DFT results

PBEsol run on MoSi7C8 in R3m, N substituting for C (site 1 of 8), 12.5% N finished: D(E) averaged from about 0.4 eV below to about 0.4 eV above EF = 0.192 states/eV per atom
r²SCAN+rVV10 run on α-MoTe₂, 2D sheet, 2 layers (remark: doubtful) finished: effective mass of electrons = 0.53 m0
PET-MAD-S 1.6 (machine-learned potential) run on potassium titanium fluoride K₂TiF₆ in P3̄m1 finished: cell volume per atom = 14.4 Å³ per atom [measured: volume 14.63 Å³/atom (diffraction)]
r2SCAN run on BiAsSeTe₂, 2D sheet (remark: doubtful) finished: CBM depth below vacuum = 4.87 eV